CePtAl (Pnma): calculated and measured properties

Volume: calculated: DFT (r2SCAN) 20.94 Å³/atom | expt.: 20.89 Å³/atom (diffraction)